First-principles data

At the PBEsol level, ZrNiSi in P4/nmm shows a density of states N(E) averaged over approximately EF ± 0.2 eV of 0.588 states/eV per atom, a Hill shear modulus of 95.70 GPa, an aggregate Young's modulus Y (VRH) of 241.6 GPa, an elastic tensor component C11 of 271.2 GPa, an elastic tensor component C12 of 100.7 GPa and an elastic tensor component C13 of 119.0 GPa. At the LDA level, the point defect Na_{As} (q = 0) (next to 4 Li and 2 Na) in As2 Cs2 Li3 Na1 in #6 (32-atom cell) shows a total spin magnetic moment of the cell of 0.002 μB and a largest local magnetic moment (spin contribution) of 0.000 μB. According to r2SCAN+SOC, the (010) surface plane of Pt1 Sr1 Zn1 in #62 (4.4 Å film) has a workfunction of 2.54 eV. According to BEEF-vdW, the (10-10) surface plane of Au2 In6 Sn1 in #164 (16.1 Å film) (remark: doubtful) has a density of states N(E) averaged over approximately EF ± 0.2 eV of 0.358 states/eV per atom. At the PBEsol level, the point defect Pd_{Co} (q = 0) in Co1 Ni5 Pd1 in #107 (35-atom cell, from the pure elements) shows a defect formation enthalpy ΔHf of 0.14 eV. According to r2SCAN+D3(BJ), the point defect Br_{S} (site 3 of 4) in Re1 S4 Ta1 in #2 (1 in 24) has a lattice parameter along the a axis of 6.465 Å, a b lattice parameter of 6.590 Å, a c-axis lattice parameter of 6.602 Å, an avg. dopant–NN distance (3 neighbors) of 2.682 Å and a change in average atomic volume of 1.173 %. According to PBEsol, Li1 Rh1 Se2 in #164 (remark: doubtful) has a static dielectric constant of 25.7. At the PBEsol level, a neutral Cu-on-Au antisite (next to 2 Au and 10 Cu) in Au3Cu7 in P-1 (30-atom cell, Cu-rich) shows a defect formation enthalpy ΔHf of 0.09 eV. At the OFR2 level, the point defect Ru_{Mg} in wolframite-type magnesium molybdate (1 in 4) shows a computed largest gap near EF of 1.544 eV and a computed energy gap between occupied and unoccupied states of 0.626 eV. As measured, undoped MgMoO4 (C2/m) has a band gap of 4.97 eV (single crystal, optical absorption edge). According to SOGGA, the (001) surface plane of B1 Pt1 V1 in #63 (10.2 Å film) (remark: doubtful: it includes the strain energy of another functional's geometry) has a surface energy σ of 3.34 J/m². At the HSE12s level, the (11-20) surface plane of C3 Hf1 Nb1 V1 in #156 (9.4 Å film) (remark: doubtful: it includes the strain energy of another functional's geometry) shows a surface energy σ of 3.40 J/m². At the vdW-DF2 level, the (010) surface plane of Au1 Bi4 Pd1 in #14 (10.2 Å film) shows a density of states N(E) averaged over approximately EF ± 0.2 eV of 0.457 states/eV per atom. At the r²SCAN level, Te substituting for Sb (site 3 of 3) in Ga7AsSb6 in Imm2 (1 in 12) shows a computed largest gap near EF of 0.207 eV and a computed energy gap between occupied and unoccupied states of 0.000 eV. According to HSE06, the (100) surface plane of As2 B1 In2 P1 in #44 (7.6 Å film) has a computed minimum direct energy gap of 0.790 eV. At the vdW-DF-cx level, a sheet of Ti3Te2 in I4/mmm (1 layer) shows a workfunction of 4.22 eV. According to PBEsol, the point defect Mo_{Nb} in Co5 Nb1 in #216 (1 in 4) has a density of states N(E) averaged over approximately EF ± 0.4 eV of 1.427 states/eV per atom, a spin polarization near the Fermi level of -56.23 %, a total spin magnetic moment of the cell of 20.17 μB and a largest local magnetic moment (spin contribution) of 1.542 μB. At the r²SCAN level, Ge substituting for Se (site 3 of 3) in Cu2ZnSiSe4 in Pmn21 (1 in 16) shows a lattice parameter along the a axis of 7.824 Å, a b lattice parameter of 6.734 Å, a c-axis lattice parameter of 6.445 Å, an avg. dopant–NN distance (4 neighbors) of 2.395 Å and a change in average atomic volume of 0.392 %. At the PET-MAD-S 1.6 (machine-learned potential) level, As1 Cu1 Li1 Rb1 in #11 shows a mean atomic volume of 25.4 A^3/atom. According to r²SCAN, the (001) surface plane of Ca3 Cr1 N3 in #63 (10.0 Å film) (remark: doubtful: the cells may be in different spin or electronic states, so their differences needn't come from the stated change) has a net magnetization of 0.00 Bohr magnetons per atom. At the HSE06 level, the point defect Sn_{Al} in Al1 Cu1 S1 Se1 in #24 (1 in 8) shows a computed energy gap between occupied and unoccupied states of 0.000 eV. At the LDA level, the point defect N_{Te} in CdI2-type palladium ditelluride (1 in 18) shows a density of states N(E) averaged over approximately EF ± 0.4 eV of 0.503 states/eV per atom. At the HSE03 level, the point defect Zr_{Hg} in wurtz-stannite Cu2HgSiS4 (1 in 4) shows a computed largest gap near EF of 0.861 eV and a computed energy gap between occupied and unoccupied states of 0.861 eV. According to r²SCAN, the point defect v_{V} (q = 0) in Ge6 Mo1 V2 in #21 (36-atom cell) has an avg. 1NN radial relaxation around the defect (+ outward, − inward) of -0.043 Å and a largest displacement magnitude among host-lattice atoms of 0.119 Å. According to PET-MAD-S 1.6 (machine-learned potential), the point defect Si_{Ga} in Ga3 Ir1 Y2 in #194 (1 in 18) has an energy of substitution of 0.06 eV.